RbMnV2O7 in P2/c
functional: r2SCAN meta-GGA
largest on-site spin moment: 3.710 μ_B

VRbCsF₅ in Cmcm
functional: PBE+U
largest on-site spin moment: 1.890 μ_B

MnGeO₄ in Cmmm
functional: revPBE
remark: not the ground state
largest on-site spin moment: 2.528 μ_B

Ta₂FePb₃O₉ in Cm
functional: r2SCAN meta-GGA
largest on-site spin moment: 3.660 μ_B

cubic perovskite monostrontium ruthenate, pressure: 7.5 GPa
functional: HSE06 hybrid DFT
largest on-site spin moment: 1.097 μ_B
lab value: SrRuO3 (Pnma) at ambient pressure: ordered moment 1.4 μB (for Ru, neutron powder diffraction)

Hf2RuVO8 in Cmm2
functional: GGA-PBE
largest on-site spin moment: 0.785 μ_B

MnCdTe₂ in Cm
functional: SCAN
largest on-site spin moment: 4.325 μ_B

GaCrS₂I₂, 2D sheet
functional: HSE06 hybrid DFT
largest on-site spin moment: 3.022 μ_B

monoclinic MnSb₂S₄ in C2/m, biaxially strained by +1.5% in the (001) plane
functional: DFT-LDA
largest on-site spin moment: 4.158 μ_B

CoNiF4 in P21/c
functional: GGA-PBEsol
largest on-site spin moment: 2.603 μ_B

pyrophanite (MnTiO3) in R-3, +2% uniaxial strain along [0001], other dimensions held
functional: PW91
largest on-site spin moment: 4.240 μ_B
lab value: unstrained MnTiO3 (R-3): ordered moment 4.6 μB (for Mn, neutron diffraction)

NiMgO₂ in C2/m
functional: r²SCAN+rVV10
largest on-site spin moment: 1.669 μ_B

CoY₂SrO₅ in Immm, ferromagnetic
functional: r2SCAN meta-GGA
largest on-site spin moment: 1.793 μ_B

CuLiO₂ in R-3m
functional: SCAN
remark: not the ground state
largest on-site spin moment: 0.999 μ_B

Na3CrF7 in Cm
functional: r2SCAN meta-GGA
largest on-site spin moment: 2.050 μ_B

IrCrLiO₄ in P4₃22
functional: r2SCAN meta-GGA
largest on-site spin moment: 2.280 μ_B

Co₅FeO₈ in R-3m
functional: PBE+U
largest on-site spin moment: 4.260 μ_B

ZrNi₃Rb₂F₁₂ in R-3m
functional: PBE+U
largest on-site spin moment: 1.840 μ_B

Rb2KFe3O6 in P-1
functional: PBE+U
largest on-site spin moment: 4.210 μ_B

HgFeAl4Se8 in F-43m
functional: HSE06 hybrid DFT
largest on-site spin moment: 3.529 μ_B

SrCoSeO2 in P4/mmm
functional: GGA-PBE
largest on-site spin moment: 2.021 μ_B

vanadium(IV) selenide (VSe₂), 2D sheet
functional: HSE06 hybrid DFT
largest on-site spin moment: 1.390 μ_B

CrKAs₂O₇ in C2, biaxially strained by -1.5% in the (001) plane
functional: GGA-PBEsol
remark: doubtful: the cells may differ in a second way, such as a distortion that only some of them made, so their differences needn't come from the stated change
largest on-site spin moment: 2.759 μ_B
strain energy per atom: 2.135 meV/atom
average in-plane stress (σ_xx + σ_yy)/2 (tensile > 0): -0.775 GPa

Pb₂Co₄O₉F₂ in C2/m
functional: PBE+U
largest on-site spin moment: 2.520 μ_B

VTi₃O₈ in Cm, biaxially strained by -2% in the (001) plane
functional: DFT-LDA
largest on-site spin moment: 0.941 μ_B

MoTiPb₂O₆ in Fm-3m
functional: r2SCAN meta-GGA
remark: doubtful
largest on-site spin moment: 1.418 μ_B

Sr2GeMnO6 in P-3m1, at 3 GPa
functional: PBEsol0
remark: not the ground state
largest on-site spin moment: 2.592 μ_B

FeBi₂ScO₆ in R3, +3% equibiaxial strain in (0001), other strain components zero
functional: mBJ
largest on-site spin moment: 4.114 μ_B

V₂CuAgO₄ in Cm
functional: r2SCAN meta-GGA
largest on-site spin moment: 1.870 μ_B

LuVHg in Fmm2, -3% biaxial strain in the (010) plane, other dimensions held
functional: vdW-DF-cx
largest on-site spin moment: 2.589 μ_B

Mn₂LiNaO₃ in P2₁2₁2₁
functional: r2SCAN meta-GGA
largest on-site spin moment: 4.350 μ_B

VMn₂Na₃O₈ in P-3m1
functional: r2SCAN meta-GGA
largest on-site spin moment: 2.600 μ_B